First-principles data

Crystal & Space group & System & experimental value & Method & Remark & Result \\
\hline
BaRh2Sn & R-3m & +1.5% uniaxial strain along [0001] & - & PET-OMAD-S (machine-learned potential) & - & lowest zone-center optical phonon frequency (negative if imaginary) 62.19 cm^-1 \\
Ti$_2$PbSrO$_6$ & Pmm2 & - & - & DFT (LDA) & - & theoretical lowest direct bandgap 2.252 eV \\
antiperovskite Er$_{3}$InN & - & - & volume 21.25 Å³/atom (diffraction) & DFT-r2SCAN & - & volume 22 Å^3/atom \\
PdZrGe$_2$ & P4/nmm & - & - & SevenNet-l3i5 (machine-learned potential) & - & modulus of rigidity (Hill average) 36.87 GPa; modulus of elasticity (Hill average) 100.8 GPa; elastic stiffness coefficient c$_{11}$ 162.0 GPa; elastic stiffness coefficient c$_{12}$ 117.2 GPa; elastic stiffness coefficient c$_{13}$ 102.8 GPa; elastic stiffness coefficient c$_{33}$ 167.4 GPa \\
SrBa$_2$H$_3$O$_3$Br$_3$ & R3 & - & - & DFT-r2SCAN & doubtful: differences from other cells or methods may come from unequal k-meshes, smearings or other settings & static dielectric constant ε$_0$ 9 \\
RuTiK$_2$O$_6$ & Fm$\bar{3}$m & - & - & r2SCAN+D3(BJ)-ATM & - & N(E) within ~0.2 eV of E$_F$ 0.453 states/eV per atom \\
In$_2$Sc$_3$YN$_6$ & P3m1 & under biaxial strain of +4.5% in the (10$\bar{1}$0) plane, other dimensions fixed & - & DFT-r2SCAN & - & lowest zone-center optical phonon frequency (negative if imaginary) 53.33 cm^-1 \\
InAlGa2TeSe3 & Cm & - & - & PET-OMat-S+D3(BJ) (machine-learned potential) & - & modulus of rigidity (Hill average) 12.92 GPa; modulus of elasticity (Hill average) 32.76 GPa; highest Γ-point phonon frequency of the simulation cell 366.9 cm^-1; formation energy referenced to the Cm phases of InGa$_3$TeSe$_3$ and InAl$_3$TeSe$_3$ -3.744 meV/atom; ν$_{VRH}$ 0.268 \\
Cd2GeO4 & C2/m & - & Cd2GeO4 (Pnma): band gap 3.15 eV (powder, photoelectrolysis spectra) & DFT-HSE06 & - & theoretical E$_{gap}$ 2.0 eV \\
Mg2Al5In & C222 & - & - & HSE12 & - & volume 19 Å^3/atom \\
IrNiSi2 & Pmc21 & - & - & DFT-r2SCAN & - & volume 13 Å^3/atom \\
MgBaAsBr & P4/nmm & under biaxial strain of +2% in the (110) plane, other dimensions fixed & - & DFT-HSE06 & without LO-TO splitting & highest Γ-point phonon frequency 261 cm^-1 \\